First-principles data

With LAK, we obtain for RuTiCN (P63mc) (remark: doubtful: it includes the strain energy of another functional's geometry) an E_form of -0.36 eV per atom. Calculations on HfZr2TiSi8 (Amm2) with PBEsol+SOC yield a calculated VBM–CBM gap of 0.00 eV. In experiments on AlSb (F-43m), the volume is 28.86 Å³/atom (diffraction). Calculations on wurtzite AlSb with r²SCAN yield a V/N of 29.5 Å^3/atom. Measurements on unstrained CoSbS (Pmn21) find a volume of 17.15 Å³/atom (diffraction). Calculations on CoSbS (P2_13) (under biaxial strain of -0.8% in the (001) plane) with GGA-PBEsol yield a V/N of 15.7 Å^3/atom. In experiments on GeSe (Pnma), the volume is 22.91 Å³/atom (diffraction). Calculations on alpha-GeSe (Pnma) with LDA yield a V/N of 21.6 Å^3/atom. With MACE-MPA-0 (machine-learned potential), we obtain for Ni2GeSi2 (I4/mmm) (remark: doubtful: it relaxed to a cell whose proportions differ from the given one's by over 8%) a min. optical phonon freq. at Γ (imag. as negative) of -71.50 cm^-1. Calculations on BAlSb2 (P-4m2) (+2.4% uniaxial strain along [110], other dimensions held) with PBE0 (remark: doubtful: the step to a band edge, which was taken from another method's bands, may not hold here) yield a calculated VBM–CBM gap of 0.00 eV. With LDA, we obtain for a sheet of TiSeTe an EA of 5.46 eV.